DFT results

HSE gives trigonal B$_3$P$_2$Sb (P3m1, #156) ((0001) plane strained biaxially by -0.5%) a computed energy band gap of 0.78 eV. r2SCAN+rVV10 predicts that PbGe5 (P-4m2) has an atomic volume of 25.3 A^3/atom. sX-LDA gives monoclinic Al$_2$NP (Cm, #8) (uniaxial strain ∥ [100]: -1%) a computed E$_g$^dir of 0.587 eV. PET-OMat-S (machine-learned potential) gives Li2CoSnS4 (I-42m) an atomic volume of 21.0 A^3/atom. Experiment gives Li2CoSnS4 (Pc) a volume of 21.15 Å³/atom (296 K, diffraction).